Calculated properties

compound	symmetry	case	experiment	functional	calculated smallest direct gap [eV]
In4Al2P5As	Pmm2, no. 25	-	-	r²SCAN	1.560
InB2N3	Cmc21, no. 36	(100) in-plane biaxial strain of +0.75%	-	PBEsol	0.678
InGaS2	P-6m2	-2.25% uniaxial strain along [1-100]	-	HSE06@PBE	1.961
w-AlN	-	under an applied pressure of 3 GPa	AlN (hexagonal, P63mc) at ambient pressure: band gap = 6.3 eV	r²SCAN	5.002
Si2N2O	Cmc21, no. 36	(001) in-plane biaxial strain of -2%	-	PBEsol	5.239
KLiTe	P4/nmm, no. 129	-	-	r2SCAN+D3(BJ)	3.219
In3P2As	Cc, no. 9	+1% axial strain along [001] at fixed cross-section	-	PBE	0.246
AlB5N6	P-62m, no. 189	under an applied pressure of 0.5 GPa	-	PBE+D3(BJ)	3.794
Ag2GaAlS4	I-4, no. 82	(001) in-plane biaxial strain of +1.6%	-	WC	1.473
NaHSO4	P21/c, no. 14	-	-	HSE06@PBE	7.781
Al2SeS	R3m, no. 160	-	-	LDA	2.342
B3 AlP	-	(110)-plane biaxial strain: +1%, cell clamped out of plane	unstrained AlP (zincblende, F-43m): smallest direct gap = 3.62 eV (298 K)	HSE06	3.981
GaSc3N4	P-43m, no. 215	-	-	r2SCAN0	4.370
MgZnO2	R3m	+1.6% biaxial strain in the (0001) plane	MgZnO2 (alloy, P63mc): band gap = 4.5 eV (film)	GW (G₀W₀@PBE)	3.282
W2SeTe3	P3m1	-1.5% uniaxial strain along [1-100]	-	rev-vdW-DF2	0.949
GaP	R-3m, no. 166	(10-10) in-plane biaxial strain of -0.8%	unstrained GaP (F-43m): smallest direct gap = 2.9 eV (300 K)	mBJ	1.818
GaY2N3	P3m1	-	-	HSE06@PBE	1.851
SbGaN2	P3m1	-	-	WC	0.691
LiAsF6	R-3	-	-	PBEsol	5.304
spinel Si3N4	-	-	band gap = 5.05 eV	B3LYP	5.351
delafossite AgInO2	R-3m	-	smallest direct gap = 3.0 eV (3-layer polytype, powder, diffuse reflectance)	LDA	1.166
InGa5Sc2N8	P-42m, no. 111	at the lattice parameters of InGa5Al2N8	-	r²SCAN	2.933
SnGe3Si2N8	Pm	-	-	HSE06@PBE	3.669
Ba3Ti2SnO9	Pmm2	+0.8% uniaxial strain along [100]	-	vdW-DF-C09	2.233
SnSiO4	I41/a, no. 88	-	-	HSE06@PBE	3.916
cubic perovskite YAlO3	-	-	-	HSE06@PBE	5.377
Cs2Pt	P63/mmc, no. 194	-	-	HSE06	2.577
CdHg2ZnTe4	Pmm2, no. 25	[001] axis strained uniaxially by -1.2%	-	LAK	0.466
tetragonal BaTiO3	-	(001) in-plane biaxial strain of +1.5%	unstrained BaTiO3 (P4mm): smallest direct gap = 3.05 eV (298 K, optical absorption)	PW91	2.221
TiPtS2Se2	P2/m, no. 10	-	-	HSE06	0.799
In2GaP3	P3m1, no. 156	-	-	HSE06@PBE	1.457
InPO3	R3m, no. 160	+1.5% axial strain along [11-20] at fixed cross-section	-	rev-vdW-DF2	0.959